First-principles data

Mg₄Pd₅Au in P4/mmm
functional: DFT-r2SCAN
volume: 16 Å3/atom

ordered Cd₀.₇₅Zn₀.₂₅S in Cm
functional: DFT-PBEsol
volume: 23 Å3/atom

ordered Ta₀.₈Nb₀.₂C in I4/m
functional: SevenNet-l3i5 (machine-learned potential)
volume: 11 Å3/atom

V2NiRu7Si6 in Fmm2
functional: DFT-PBEsol
volume: 12 Å3/atom

ZnSe in Fm-3m
functional: HISS
volume: 19 Å3/atom
observed: ZnSe (F-43m): volume = 22.76 Å³/atom (diffraction)

paratellurite (TeO₂)
functional: DFT-r2SCAN
volume: 15 Å3/atom
observed: volume = 14.66 Å³/atom (diffraction)

ordered TlBr₀.₈I₀.₂ in C2/m
functional: DFT-r2SCAN
volume: 38 Å3/atom

Sr2InAg4Ga3 in P-4m2
functional: DFT-PBEsol
volume: 22 Å3/atom

CoSe₂ in C2/m
functional: DFT-PBEsol
volume: 17 Å3/atom
observed: CoSe2 (Pa-3): volume = 16.76 Å³/atom (diffraction)

MnWIr₆ in P-6m2
functional: DFT-r2SCAN
remark: not the ground state
volume: 14 Å3/atom

ordered W₀.₂Mo₀.₈Se₂ in Cm
functional: r2SCAN+D3(BJ)
volume: 20 Å3/atom

MgBeZn₂Te₄ in Pm
functional: vdW-DF2
volume: 31 Å3/atom

PtAgBi₂ in P-3m1
functional: PET-OMAD-S (machine-learned potential)
volume: 24 Å3/atom

BaNiO₂ in P3₁21
functional: DFT-HSE06
volume: 17 Å3/atom
observed: BaNiO2 (Cmcm): volume = 15.66 Å³/atom (diffraction)

SnC₃Si₁₂ in Fmm2
functional: DFT-r2SCAN
volume: 17 Å3/atom

Co2ZrGe2 in I4/mmm
functional: DFT-r2SCAN
volume: 14 Å3/atom

Tl₂Pd₃Se₄ in Fmmm
functional: DFT-PBEsol
volume: 23 Å3/atom

Ti₃Ta₂Ru₄Co in P4mm
functional: DFT-r2SCAN
volume: 15 Å3/atom

Sc₃Ru₂Au in P4/mmm
functional: SevenNet-0 (machine-learned potential)
volume: 18 Å3/atom

HfTi₃C₂As₂ in P3m1
functional: PET-MAD-S 1.6 (machine-learned potential)
volume: 14 Å3/atom

ordered In₀.₅Ga₀.₅Sb in P3m1
functional: DFT-PBEsol
volume: 32 Å3/atom

Ni₃Cu₂Al in C2/m
functional: SevenNet-l3i5 (machine-learned potential)
remark: doubtful
volume: 11 Å3/atom

CaScZnGa in F-43m
functional: PET-OMat-S (machine-learned potential)
volume: 22 Å3/atom

TaAg2Cu in P4/mmm
functional: DFT-r2SCAN
volume: 16 Å3/atom

Mg₄Rh₂IrAu in C2/m
functional: DFT-PBEsol
volume: 15 Å3/atom

TlO3Br in R3m
functional: MACE-MPA-0 (machine-learned potential)
remark: doubtful: it relaxed to a cell whose proportions differ from the given one's by over 8%
volume: 20 Å3/atom

MgCu6Al in Amm2
functional: DFT-r2SCAN
volume: 12 Å3/atom

ordered Ta₀.₂₅Nb₀.₇₅Au₂ in Immm
functional: DFT-HSE06
volume: 17 Å3/atom

CsRb₃Pb₄Br₁₂ in Im-3m
functional: DFT-r2SCAN
volume: 42 Å3/atom

BaGa₂Se₄ in Cccm
functional: DFT-PBEsol
volume: 28 Å3/atom

Al₃BAs₂P₂ in Cm
functional: GAM
volume: 20 Å3/atom

PbCd₃SSe₃ in Pmm2
functional: PET-OMAD-S (machine-learned potential)
volume: 29 Å3/atom